DFT results

Sn5S4Se (Immm, #71) / TPSS / calculated energy gap: 0.0 eV [observed: SnS0.8Se0.2 (alloy, orthorhombic, Pnma): smallest direct gap 1.2 eV (film, UV-Vis transmission)]
AlGaInP3 (P3m1, #156) / PBEsol+D3(BJ) / calculated energy gap: 1.1 eV
TiSnPb2O6 (P4mm, #99), ε_biax = -3% in the (001) plane / HSEsol / calculated energy gap: 3.0 eV
Ga5P3AsSb (Cm) / B3LYP / calculated energy gap: 0.8 eV
Ti2SnPb3O9 (P4/mmm, #123) / B3LYP / calculated energy gap: 3.3 eV
Ti3HfN4 (Cmmm, #65), ε_biax = +1% in the (100) plane / r2SCAN / calculated energy gap: 0.0 eV
tungsten dioxide (WO2) (P42/mnm, #136), at the lattice parameters of PbO2 / PBEsol / calculated energy gap: 0.0 eV
Cd3MgTe4 (P3m1, #156), +3% strain along [11-20], no Poisson relaxation / HSE06@PBE / calculated energy gap: 1.5 eV
MgZnO2 (R-3m), -0.5% biaxial strain in the (0001) plane / PBE+D3(BJ) / calculated energy gap: 2.7 eV [observed: Mg0.5Zn0.5O (alloy): band gap 4.5 eV (film)]
GeSi2N4 (P21/m, #11), uniaxial strain ∥ [010]: -1.6% / revPBE / calculated energy gap: 3.8 eV
Li2TaNbO6 (C2) / PW91 / calculated energy gap: 3.8 eV
2H-tungsten diselenide (P63/mmc, #194) / LDA / calculated energy gap: 0.8 eV [observed: band gap 1.2 eV (n-type)]
ZnBeSeTe (Pmm2, #25), ε_biax = +3.6% in the (100) plane / HSE06@PBE / calculated energy gap: 1.8 eV
CuAlAsCl (R3m), -2.4% biaxial strain in the (0001) plane / HSE03 / calculated energy gap: 1.9 eV
PbScAsBr2 (P-6m2, #187) / rVV10 / calculated energy gap: 0.8 eV
trigonal tellurium, ε_biax = +2.4% in the (0001) plane / PBEsol (remark: doubtful: the gap is so narrow that the bands may be crossed or inverted) / calculated energy gap: 0.1 eV [observed: unstrained Te (P3221): band gap 0.33 eV]
wurtzite CdSe (P63mc), -1.6% biaxial strain in the (11-20) plane / HSE06@PBE / calculated energy gap: 1.4 eV [observed: unstrained CdSe (hexagonal, P63mc): band gap 1.7 eV]
HgGaSeTe (P-6m2) / LDA / calculated energy gap: 0.0 eV
Sc3YLu2O9 (P3m1, #156), ε_biax = +3% in the (0001) plane / HSE06 / calculated energy gap: 5.0 eV
SnHfO4 (Cmmm, #65), strained +1.5% in shear between [010] and [001] / GW (G₀W₀@LDA) / calculated energy gap: 4.2 eV
Al2GaAs3 (I-4m2, #119), uniaxial strain ∥ [001]: +2% / HSE06@PBE / calculated energy gap: 2.0 eV
GaAuScLu (F-43m, #216) / r2SCAN / calculated energy gap: 0.0 eV
AgK5Te3 (P-62m, #189), at the lattice parameters of K5AgSe3 / LDA / calculated energy gap: 1.3 eV
cubic tungsten(VI) oxide / GW (G₀W₀@PBE) / calculated energy gap: 1.0 eV [observed: WO3 (P21/c): band gap 2.8 eV (n-type)]